Calculated properties

PET-OMat-S (machine-learned potential) gives ordered AlP0.5As0.5 (space group R3m) (at 1 GPa) a mean atomic volume of 21.9 A^3/atom.

PBE+D3(BJ) predicts that ordered WS1.5Se0.5 (space group P3m1) has a heat of formation of -0.85 eV per atom.

GGA-PBE predicts that ordered Mg0.5Cd0.5S (space group R3m) has a calculated band gap of 1.86 eV.

SevenNet-0 (machine-learned potential) gives Sr2TiN2Br2 (space group I4/mmm) (remark: doubtful: it relaxed to a cell whose proportions differ from the given one's by over 8%) a mean atomic volume of 21.0 A^3/atom.

GGA-PBEsol gives a two-dimensional crystal of BiInSe3 a softest optical mode frequency at q = 0 (negative if unstable) of 31.89 cm⁻¹.

GGA-PBE predicts that Y3Si6N11 (space group P4bm) (at 1.5 GPa) (remark: doubtful) has an average electron effective mass of 2.08 mₑ.

r2SCAN+D3(BJ) gives W3MoS2Te6 (space group Pm) (ε_[100] = -2.4%, uniaxial) a maximum first-shell bond length around tungsten of 2.816 Å and an average strain perpendicular to the loading direction of 0.836 %.

GGA-PBE predicts that MgAl2ZrO6 (space group R32) has a calculated E_g (direct) of 3.744 eV.

SevenNet-l3i5+D3(BJ) (machine-learned potential) predicts that 2H-WS2 (space group P6_3/mmc) (ε_[11-20] = -0.75%, uniaxial) (remark: without LO-TO splitting) has a highest phonon wavenumber at q = 0 (without LO–TO splitting) of 440 cm⁻¹. As measured, WS2 (P63/mmc) has a highest zone-centre phonon of 438 cm⁻¹ (at 300 K, by infrared reflectance, on a pressed pellet).

optB88-vdW predicts that tetragonal BiOBr (ε_[100] = +1.5%, uniaxial) has a strain energy of 1.092 meV atom⁻¹ and a uniaxial tensile stress (negative in compression) of 1.126 GPa.

PBE+D3 predicts that Ga2Al3AsSb4 (space group Imm2) has a mean atomic volume of 28.4 A^3/atom.

GGA-PBE gives a two-dimensional crystal of MoSe2 a CBM depth below vacuum of 3.86 eV.

GGA-PBEsol gives Pd4BC (space group I422) a mean atomic volume of 11.6 A^3/atom.

GGA-PBEsol predicts that ordered Pt2Si0.5Ge0.5 (space group P-6m2) has a heat of formation of -0.35 eV per atom.

GGA-PBEsol gives CoNi2Mn (space group P2/m) a crystal density of 8.998 g/cm³, an average nearest-neighbor distance ⟨d_NN⟩ of 2.450 Å, a lattice constant a of 4.218 Å, a b of 2.493 Å, a cell length c of 4.272 Å and an angle β between the conventional lattice vectors a and c of 108.1 °.

GGA-PBE predicts that Sc2RuBiO6 (space group R3) has a heat of formation of -2.13 eV per atom.